Simulation summary

| compound | space group | case | method | remark | result | measured |
|---|---|---|---|---|---|---|
| Bi6TeO12 | R-3 | - | r2SCAN+rVV10 | - | density 8.97 g/cm³; energy above competing phases 17 meV/atom; cohesive energy 4.05 eV/atom | - |
| Ti(CO3)2 | Pa-3 | - | r2SCAN+rVV10 | - | hole self-trapping energy 0.538 eV; depth of the self-trapped hole's level 1.70 eV | - |
| orthorhombic gallium iron oxide | - | - | r2SCAN+U | - | shear modulus 77 GPa; Young's modulus 203 GPa | - |
| MgVSi2O6 | C2/c | point defect v_Si⁰, silicon-rich environment | r2SCAN+U | - | formation energy 5.3 eV | - |
| CuHg2GaS4 | I-42m | - | r2SCAN+rVV10 | - | magnetic moment 0.0 μB per atom | - |
| thallium niobium selenide Tl3NbSe4 | I-43m | - | DFT (r2SCAN) | - | volume 32 Å³ per atom | - |
| intermetallic Co4Zn | I4/m | - | DFT (r2SCAN) | - | shear modulus 79 GPa; Young's modulus 207 GPa | - |
| intermetallic Ti5Os | Cmmm | (010) face | DFT (r2SCAN) | - | surface energy 2.3 J/m² | - |
| BaSiN2 | Cmce | neutral Si vacancy, Si-rich | DFT (r2SCAN) | - | formation energy 8.8 eV | - |
| intermetallic YPdAg | Cmcm | (130) face | RPBE | on (130), next to Y | barrier to splitting gaseous H2 in RPBE 0.15 eV; transition-state energy for splitting H2 in RPBE 0.15 eV | - |
| chalcopyrite cadmium tin diphosphide | - | - | evGW0 from r2SCAN | - | least direct gap by evGW0 1.18 eV | band gap 1.23 eV (77 K, direct, A transition, photoluminescence) |
| half-Heusler NbRuSb | F-43m | - | DFT (r2SCAN) | - | density 8.97 g/cm³; energy above competing phases -215 meV/atom; cohesive energy 5.62 eV/atom | - |
| intermetallic Fe3CoAl4 | P4/mmm | - | DFT (r2SCAN) | - | volume 12 Å³ per atom | - |
| rubidium zirconium arsenide Rb2ZrAs2 | Ibam | - | DFT (r2SCAN) | - | density 3.68 g/cm³; energy above competing phases -23 meV/atom; cohesive energy 3.45 eV/atom | - |
| HfGeS3 | Pnma | Ga on Hf's site | the study of a defect (r2SCAN+rVV10, against HSE06's band edges, with one trapped carrier's self-interaction removed) | - | defect's formation energy in mid-gap, under the growth that favours it 1.02 eV | - |
| BiOsSb14Te24 | Cm | - | r2SCAN+rVV10 | - | density 6.65 g/cm³; energy above competing phases 33 meV/atom; cohesive energy 2.87 eV/atom; states at Fermi level 0.23 per eV per atom | - |
| copper gallium aluminum sulfide Cu2GaAlS4 | I-4 | - | hybrid DFT (HSE06) | - | magnetic moment 0.0 μB per atom | - |
| yttrium gallium nitride Y4GaN3 | P6_3/mmc | - | DFT (r2SCAN) | - | volume 17 Å³ per atom | - |
| lanthanum(III) sulfide (La2S3) | Pnma | - | the study of doping limits (r2SCAN, against HSE06's band edges) | - | n-type doping limit below the conduction-band bottom -1.308 eV; p-type doping limit above the valence-band top 0.25 eV | - |
| CaFeO2 | P-421m | interstitial Mg | r2SCAN+U | with the framework broken | binding energy of one added Mg atom -3.27 eV | - |
| intermetallic Li3Cu6Al | P2_1/m | - | DFT (r2SCAN) | - | formation energy -0.1 eV per atom | - |
| barium strontium hafnium oxide Ba3SrHfO6 | R-3c | - | HSEsol | - | calculated band gap 5.0 eV | - |
| rubidium gadolinium copper sulfide RbGd2CuS4 | Cmcm | - | DFT (r2SCAN) | - | shear modulus 33 GPa; Young's modulus 82 GPa | - |
| luzonite-type In3GaAs4 | P-43m | - | r2SCANh | - | calculated least direct gap 0.66 eV; density 5.54 g/cm³; energy above competing phases 15 meV/atom | In0.75Ga0.25As (alloy, F-43m): band gap 0.57 eV (12 K, band-to-band photoluminescence peak) |